Calculated properties

crystal	symmetry	system	functional	V/N [Å³/atom]	lab value
hexagonal KNbS₂	P6̄m2	-	r2SCAN	20.2	KNbS2 (P63/mmc): volume 19.65 Å³/atom (diffraction)
tetragonal Zn₂PbSe₄	I4̄	-	PBEsol	25.5	-
MgSiB4	P6/mmm	-	PET-MAD-S 1.6 (machine-learned potential)	8.9	-
trigonal In₂SnSTe₂	P3m1	-	PBEsol	27.3	-
tetragonal SrAu₂Ga₂	P4/nmm	at 3 GPa	PBEsol	20.2	-
tetragonal Cs₂Ca₂PAs	P4mm	-	HSE06	36.2	-
hexagonal Co₃Si	P6₃/mmc	+2% uniaxial strain along [0001]	HSE06	10.1	-
monoclinic RbAg₂AuS₂	C2/m	C2/m order with 67% unlike pairs	MACE-MPA-0 (machine-learned potential)	31.0	-
orthorhombic GaB₃N₄	Imm2	-	PET-MAD-S 1.6+D3(BJ) (machine-learned potential)	10.8	-
trigonal Nb₂Mo₂CN₃	P3m1	at 1.5 GPa	PBEsol	10.3	-
CdPt4Zn3	I4/mmm	-	PBEsol	14.7	-
orthorhombic Ti₄Mn₃Ru	Pmmm	-0.8% biaxial strain in the (001) plane	PBEsol	13.0	-
tetragonal ZnAl₂SnN₄	I4̄2m	-	LDA	11.5	-
monoclinic MgSn₃PbSe₅	Cm	+0.5% uniaxial strain along [001]	r2SCAN	26.8	-
monoclinic Ge₂H₂Cl₄	P2₁/c	-	rVV10	22.7	-
orthorhombic NbPdSi	Pnma	-1% uniaxial strain along [100]	HISS	14.8	-